First-principles data

DFT-PBEsol predicts that Pd_Bi[0] in tetragonal Bi₂AgPd₉ in P4/mmm (supercell of 24 atoms) has a density of states within about 0.4 eV of the Fermi level of 0.885 states/eV per atom.
DFT (r2SCAN) predicts that Co_Si (next to 1 Ge, 2 Si and 1 Sn) in orthorhombic Si₄Ge₃Sn in Cmm2 (sublattice concentration 1/16) has a lattice constant a of 8.018 Å, a lattice constant b of 7.965 Å, a lattice constant c of 5.635 Å, a mean distance from the doped site to its 4 nearest neighbours of 2.333 Å and a change in volume per atom of -0.945 %.
DFT (r2SCAN) gives Mg_Pd[0] in tetragonal Pd₂Mg₄Sr in P4₂/mnm (supercell of 28 atoms) a density of states within about 0.4 eV of the Fermi level of 0.405 states/eV per atom.
r2SCAN+rVV10 predicts that orthorhombic CdPb₃S₄(100) in Imm2 (10.1 Å thick film) has an electron affinity of 4.2 eV.
DFT (r2SCAN) gives Sn substituting for Si in β-Y2Si2O7 in C2/m (1 in 6) a substitution energy of 5.2 eV.
r2SCAN+rVV10 predicts that Ga_Nb in CuAu-type IrNb (sublattice concentration 1/16) has a substitution energy of 0.3 eV.
PET-OMat-S (machine-learned potential) gives ReSi5N8 in P1 (far pair) (remark: doubtful: the cell isn't fully relaxed) an interaction energy of the pair (negative for attraction) of 0.305 eV.
hybrid DFT (HSE06) predicts that rhombohedral ZnCd₄Se₅(112̄0) in R3m (8.5 Å thick film) has an ionization potential of 6.3 eV.
DFT (r2SCAN) predicts that P_As in lautite (CuAsS) in Pnma (sublattice concentration 1/16) has a density of states within about 0.4 eV of the Fermi level of 0.073 states/eV per atom.
r2SCAN+D3(BJ) predicts that v_N[0] (next to 3 Hf and 2 Zr) in orthorhombic ZrHf₂N₄ in Cmcm (42-atom supercell, referenced to the pure elements) has a defect formation energy of 3.3 eV.
DFT-PBEsol predicts that B_C in cubic V₃Zr₃C in Fd3̄m (sublattice concentration 1/4) has a substitution energy of 1.2 eV.
Measurements on LiInSi2O6 (C2/c) find a = 9.807, b = 9.055, c = 5.383 Å (powder, 295 K, X-ray diffraction, on the paper's own axes). DFT (r2SCAN) gives LiInSi2O6 in C2/c a lattice constant a of 9.815 Å, a lattice constant b of 9.114 Å, a lattice constant c of 5.396 Å, a density of 4.026 g/cm³, a mean distance to the nearest neighbour of 1.705 Å and a β of the conventional cell of 110.6 °.
DFT (r2SCAN) predicts that CoSn8 in P-62m has a density of states within about 0.2 eV of the Fermi level of 0.508 states/eV per atom.
r2SCAN+SOC gives tetragonal Tl₂PdNaF₆(100) in I4/mmm (8.9 Å thick film) a density of states within about 0.2 eV of the Fermi level of 0.519 states/eV per atom.
hybrid DFT (HSE06) predicts that rhombohedral SnMgGe₂O₆ in R3 has a calculated smallest direct gap of 4.045 eV and a hole mass (harmonic mean over directions) of 0.852 m_e.
DFT (r2SCAN) gives tetragonal CoFeSrSi₂(100) in I4̄m2 (7.9 Å thick film) (remark: doubtful) a surface energy of 1.4 J/m².
r2SCAN+rVV10 gives trigonal ReLi₂I₆ in P3̄1m (remark: not the ground state) an energy of formation of -0.9 eV per atom.
DFT (r2SCAN) predicts that a neutral Rh vacancy in Y3Rh2AuIn3 in P31m (27-atom cell, from the pure elements) has a defect formation energy of 1.7 eV.
DFT (LDA) gives cubic NbTaSrBaO₆ in F4̄3m a volume of 13 Å³ per atom.
LAK predicts that monoclinic Y₄Se₃STe₂ in C2 (remark: doubtful) has a hole mass (harmonic mean over directions) of 0.438 m_e.
DFT (r2SCAN) gives hexagonal Ga₆YCa₂(101̄0) in P6/mmm (12.7 Å thick film) (remark: doubtful) a density of states within about 0.2 eV of the Fermi level of 0.430 states/eV per atom.
PET-OMat-S (machine-learned potential) gives v_Si[0] in monoclinic Nb₅SiAs₂ in C2/c (32-atom supercell, referenced to the pure elements) a defect formation energy of 2.8 eV.
BEEF-vdW predicts that Au_Ru (site 2 of 2) in 6H-barium ruthenate (sublattice concentration 1/6) has a density of states within about 0.4 eV of the Fermi level of 0.673 states/eV per atom.
PBEsol+D3 gives the (010) face of orthorhombic RbSnCl₃ (rubidium tin trichloride) in Amm2 (11.4 Å thick film) (remark: doubtful: the cells may differ in a second way, such as a distortion that only some of them made, so their differences needn't come from the stated change) an electron affinity of 3.2 eV.